compound & space group & case & functional & remark & result & measured \\
\hline
BaTa$_8$O$_{12}$ & R$\bar{3}$ & - & r²SCAN & - & cell volume per atom 13 Å^3/atom & - \\
molybdenum sesquioxide & P6$_3$22 & - & r²SCAN+U & - & elastic shear modulus 80 GPa; Young's modulus 209 GPa & - \\
Pd$_2$AgCd (1 1 2) & I4/mmm & - & r²SCAN & - & workfunction 4.6 eV & - \\
V$_2$CrFe & Fm$\bar{3}$m & - & phonons alone in PBEsol, at 300 K & - & electron λ$_{mfp}$(300 K) 14.1 nm & - \\
rhodium vanadate & Pc & spin polarization neglected & r²SCAN+U & - & enthalpy of formation -1.8 eV atom⁻¹ & - \\
Hf2O(PO4)2 & Cmce & - & r²SCAN & - & theoretical band gap 5.5 eV & - \\
CaOs$_2$O$_6$ (10$\bar{1}$1) & P$\bar{3}$1m & - & r²SCAN & - & surface energy per unit area 1.0 J m⁻² & - \\
palladium disulfide & P$\bar{3}$m1 & - & HSE06+D3 & - & enthalpy of formation -0.2 eV atom⁻¹ & PdS2 (Pbca): formation enthalpy = -81.2 kJ/mol (298 K) \\
Mg$_4$Ni$_6$Ge$_2$AsO$_{16}$ & R3m & - & r²SCAN & - & enthalpy of formation -1.8 eV atom⁻¹ & - \\
ZnHf$_2$S$_4$ & P$\bar{4}$m2 & - & r²SCAN & - & mean interband contribution to Im ε between 800 and 2500 nm 15.2; mean absorption cross section per unit volume of a small sphere in water at wavelengths from 700 to 1350 nm 20.1 μm² per μm³; mean absorption cross section per unit volume of a small sphere in water at wavelengths from 400 to 700 nm 9.8 μm² per μm³ & - \\
Li$_2$Be$_2$SiS$_5$ & P1 & temperature: 300 & Boltzmann equation in PET-MAD, on a structure that the potential relaxed and DFT didn't & - & directionally averaged lattice contribution to the thermal conductivity at 300 K (MLFF + BTE) 15.88 W m⁻¹ K⁻¹; largest principal value of the lattice thermal conductivity tensor at 300 K (machine learning interatomic potential, phonon BTE) 17.72 W m⁻¹ K⁻¹; smallest eigenvalue of κ$_{lat}$ (ML potential, phonon BTE, T = 300 K) 14.76 W m⁻¹ K⁻¹; ratio of maximum to minimum directional lattice thermal conductivity at 300 K from the Boltzmann transport equation with a machine learning interatomic potential 1.20; average isotopically pure lattice thermal conductivity at 300 K (BTE, machine-learning potential) 16.10 W m⁻¹ K⁻¹; mode-averaged relative phonon linewidth ⟨Γ/ω⟩ (MLFF + BTE, 300 K) 0.82 % & - \\
WZ aluminum arsenide & - & - & r²SCAN & - & cell volume per atom 23 Å^3/atom & AlAs (F-43m): volume = 22.67 Å³/atom (diffraction) \\
YCo$_2$Si$_2$ & I4/mmm & - & r²SCAN & - & net spin moment 0.0 Bohr magnetons per atom & - \\
Au$_6$SnGe$_3$Si$_6$P$_{12}$ & R3m & - & r²SCAN & - & elastic shear modulus 45 GPa; Young's modulus 117 GPa & - \\
Bi2GeO5 & Cmc21 & - & PBEsol & - & dimensionless Fröhlich parameter α (electrons) 1.92; binding energy of the large electron polaron 89.7 meV; electron large-polaron effective mass 0.680 m₀; hole Fröhlich coupling constant α 4.34; E$_b$ of the large hole polaron 212.6 meV; ε$_∞$ (polaron model input) 5.43 & - \\
ilmenite-type TiSnO3 & R-3 & - & r²SCAN & - & electron effective mass in the lightest direction 1.83 m₀; electron effective mass in the heaviest direction 1.86 m₀; conduction-band density of states effective mass 6.95 m₀; energy of the next band above the CBM at the same k-point, relative to the CBM 0.34 eV; smallest vertical gap to the next band up among states near the conduction band edge 0.05 eV; energy separation between the CBM and the opposite-spin conduction band edge 0.00 eV & - \\
MgSi$_2$P$_2$Cl$_2$ & R$\bar{3}$m & temperature: 300 & r²SCAN+rVV10 & - & vdW-corrected r2SCAN phonon thermal conductivity κ$_{ph}$ in the direction of best heat conduction at 300 K 42.5 W m⁻¹ K⁻¹; lattice contribution to the thermal conductivity at 300 K (directional average, single isotope per element, r2SCAN + BTE) 29.55 W m⁻¹ K⁻¹; phonon mean free path at 50% cumulative lattice thermal conductivity at 300 K (BTE, r2SCAN) 99.2 nm; BTE-calculated LTC along the a axis at 300 K using r2SCAN 42.55 W m⁻¹ K⁻¹; b-axis lattice thermal conductivity at 300 K from the Boltzmann transport equation with r2SCAN 42.55 W m⁻¹ K⁻¹; r2SCAN BTE lattice thermal conductivity along c at 300 K 1.23 W m⁻¹ K⁻¹ & - \\
LiPtRhO4 & Imma & (103) surface & r²SCAN & may be polar & surface energy per unit area 1.6 J m⁻² & - \\
Pd$_3$BH & R3c & - & r²SCAN & - & cell volume per atom 11 Å^3/atom & - \\
ZnMnSe$_2$ & I$\bar{4}$2d & - & r²SCAN & - & elastic shear modulus 21 GPa; Young's modulus 56 GPa & - \\
ZnIn$_2$SiN$_4$ & Pc & - & r²SCAN & - & calculated density 6.21 g/cm³; decomposition energy (negative if stable) 29 meV per atom; cohesive energy (E$_{coh}$) 4.27 eV atom⁻¹ & - \\
Sn$_{13}$O$_{24}$ & P4$_2$/m & gap: G0W0, wavelength: 589, thickness: 500 & r²SCAN with independent particles and G0W0's gap, at long wavelengths & - & static refractive index in the independent-particle approximation 2.05; IPA birefringence Δn(0) in the static limit 0.148 & - \\
gamma′-vanadium(V) oxide & - & temperature: 300 & HSE06 & - & κ$_{ph}$ at 300 K along the most thermally conductive direction, from the BTE at the HSE06 level 2.43 W m⁻¹ K⁻¹; direction-averaged LTC in the isotopically pure limit at 300 K (phonon BTE at the HSE06 level) 1.49 W m⁻¹ K⁻¹; relative weight of the four-phonon channel in the scattering of phonons that carry heat, from HSE06-based Boltzmann transport at 300 K 33.8 %; thermal-conductivity-weighted median phonon mean free path at 300 K from HSE06 BTE calculations 1.8 nm; HSE06 lattice thermal conductivity in the a direction at 300 K from the phonon BTE 0.91 W m⁻¹ K⁻¹; lattice thermal conductivity along the b axis at 300 K from the Boltzmann transport equation with HSE06 2.43 W m⁻¹ K⁻¹ & V2O5 (Pmmn): thermal conductivity = 4.4 W/(m K) (298 K) \\
CsGe2Br5 & P1 & - & r²SCAN & - & electronic dielectric permittivity ε$_{el}$ (r2SCAN meta-GGA) 4.65 & - \\